[DFT (PBEsol)] orthorhombic Si2TiW [#31]: average volume per atom = 14.3 Å^3/atom
[HSE06 hybrid DFT] rhombohedral S3Se2TeZn6 [#160], +4.5% shear strain between [0001] and [1-100]: theoretical band-gap energy = 1.24 eV
[HSE06+D3] C14H24Sn2 [C2/m]: avg. NN distance at the Sn site (4 neighbors) = 2.127 Å
[optPBE-vdW] C4H4BI3N2 [P-1] (remark: doubtful): hole effective mass (harmonic mean over directions) = 1.658 m_e
[HSE06 hybrid DFT] tetragonal Co2HfIn2Ir2Zr [#115], -2.4% biaxial strain in the (001) plane, other dimensions held: density of states N(E) averaged over approximately EF ± 0.2 eV = 0.237 states/eV per atom, spin polarization near the Fermi level = 90.23 %, max. atomic spin moment ms = 1.573 μ_B
[MS-B86bl] HfPdNiGa [F-43m], on the lattice of TiPdNiGa: density of states N(E) averaged over approximately EF ± 0.2 eV = 0.593 states/eV per atom, ⟨vF⟩ = 4.055 10⁵ m/s, max. atomic spin moment ms = 0.000 μ_B
[DFT (PBEsol)] monoclinic Hf2O8SiZr [#6], on the lattice of Hf2ZrTiO8: theoretical minimum direct band gap = 3.853 eV
[GW (G₀W₀@HSE06)] cubic lead(II) selenide [#217]: theoretical band-gap energy = 3.46 eV; vs measured: PbSe (Fm-3m): band gap = 0.27 eV (powder, diffuse reflectance)
[DFT (PBEsol)] orthorhombic AsGa2Sb [#44] (remark: doubtful: a label or description may not fit the structure that was computed): E_f = -0.11 eV/atom
[r2SCAN+rVV10] rhombohedral C3GeSi6 [#160], at 3 GPa (remark: doubtful: the cell's symmetry or starting geometry may have kept it from a lower structure): density of states N(E) averaged over approximately EF ± 0.2 eV = 0.273 states/eV per atom
[SevenNet-l3i5 (machine-learned potential)] hexagonal GeNiV [#189]: bulk modulus B0 = 176 GPa
[r2SCAN meta-GGA] orthorhombic HfN4TiZr2 [#47]: density of states N(E) averaged over approximately EF ± 0.4 eV = 0.349 states/eV per atom